A neutral vacant Ni site (site 3 of 3) in PtNi3O6 (R3) (40-site supercell) was studied in HSE06, where its calculated maximum bandgap in the neighbourhood of the Fermi energy equals 0.674 eV, its calculated highest occupied to lowest unoccupied eigenvalue gap equals 0.418 eV, its total spin moment per cell equals 0.000 Bohr magnetons and its highest spin magnetic moment among all atomic sites equals 1.687 Bohr magnetons. A neutral vacant Al site in MnAu4Al2 (I4/mmm) (28-site supercell) was studied in HSE12s (remark: doubtful), where its total spin moment per cell equals 0.101 Bohr magnetons. ScRhAu2 (100) (I-4m2) (8.1 Å thick layer) was studied in BLYP, where its mean density of states in a window of roughly ±0.2 eV centred on EF equals 0.393 states/eV per atom. Within r²SCAN+rVV10, Co2WSi2 (100) (I4/mmm) (5.3 Å thick layer) is found to have a mean density of states in a window of roughly ±0.2 eV centred on EF of 0.784 states/eV per atom. Within optB88-vdW, an atomically thin sheet of Y2CI2 (P-3m1) (3-layer slab) is found to have an ionization energy of 5.36 eV. An atomically thin sheet of CeH2P2O6 (P-3m1) (3-layer slab) was studied in r²SCAN+D3(BJ), where its thickness t measured between outermost atomic centres equals 16.81 angstrom. Within r2SCAN, Ir3Rh5Co8 (P3m1) is found to have a formation enthalpy of 0.05 eV atom⁻¹. Substitutional Se on the N site (next to 1 As) in Mg2AsN3 (Cmc2_1) (1 out of 24) was studied in r2SCAN, where its total spin moment per cell equals 1 Bohr magnetons and its highest spin magnetic moment among all atomic sites equals 0.295 Bohr magnetons. A neutral Sb vacancy (4-fold site) in Ba3Mg2Cu2Sb4 (P-3m1) (44-atom cell, from the pure elements) was studied in MACE-MPA-0 (machine-learned potential), where its formation energy equals 2.69 eV. Within PET-OMat-S (machine-learned potential), neutral Se on the Hf site in HfZrS2Se2 (P2_1/m) (24-site supercell, all Δμ = 0 relative to the elemental phases) (remark: doubtful: it includes the strain energy of another functional's geometry) is found to have a formation energy of 5.41 eV. Substitutional Si on the Ge site (next to 5 Ge, 2 Mo and 3 W) in ordered W0.2Mo0.8Ge2 (Fmmm) (1 out of 30) was studied in rev-vdW-DF2, where its mean density of states in a window of roughly ±0.4 eV centred on EF equals 0.252 states/eV per atom. Pt substituting for Sn in Sn6SiO8 (I-4m2) (1 in 12) was studied in HSE06 (remark: doubtful), where its calculated maximum bandgap in the neighbourhood of the Fermi energy equals 0.775 eV. Within HSE06, CaZn2Sb2 (110) (Amm2) (12.2 Å thick layer) (remark: doubtful: the cells may differ in a second way, such as a distortion that only some of them made, so their differences needn't come from the stated change) is found to have a calculated bandgap energy of 0.94 eV. Measurements on bulk CaZn2Sb2 (P-3m1) find a band gap of 0.26 eV (polycrystal, thermal gap from the Seebeck maximum). Y4Co4Ga (010) (C2/m) (4.0 Å thick layer) was studied in HISS, where its calculated bandgap energy equals 0.00 eV. Within vdW-DF3-opt1, a neutral N interstitial in Ta2PtAl3 (R-3m) (24-atom cell) is found to have a mean density of states in a window of roughly ±0.4 eV centred on EF of 0.388 states/eV per atom. Substitutional Cs on the Fr site in FrNa2Cu3P2 (R-3m) (1 out of 4) was studied in HSE06 (remark: doubtful: it includes the strain energy of another functional's geometry), where its ΔE_sub equals -0.17 eV.